First-principles data

Calculations on SnGeSi6 in P-42m (+2.4% biaxial strain in the (001) plane) with r²SCAN yield a calculated minimum vertical band gap of 0.381 eV.
Calculations on TeO₂ (tellurium dioxide) in C2 with r²SCAN yield a volume of 16 Å^3/atom. Measurements on TeO2 (P41212) find a volume of 14.70 Å³/atom (diffraction).
Calculations on HfPtCuIn intermetallic in F-43m with r²SCAN yield a theoretical density of 13.54 g cm⁻³, an avg. NN distance rNN of 2.802 angstrom, a unit-cell edge length a of 6.470 angstrom and a mean distance d_avg of the 8 nearest atoms from the Pt site of 2.802 angstrom.
Calculations on zinc-blende boron phosphide with PBEsol yield a G_Hill of 163.6 GPa, an E_VRH of 371.2 GPa, a c11 of 346.2 GPa, a c12 of 80.78 GPa, a c44 of 188.2 GPa and a Poisson's ratio νH in the Hill approximation of 0.135. As measured, it has a shear modulus of 157 GPa (polycrystal, derived from nanoindentation modulus and X-ray bulk modulus), a Young's modulus of 362 GPa (polycrystal, nanoindentation), a C11 of 315 GPa (293 K), a C12 of 100 GPa (293 K), a C44 of 160 GPa (293 K) and a Poisson's ratio of 0.15 (polycrystal, derived from nanoindentation modulus and X-ray bulk modulus).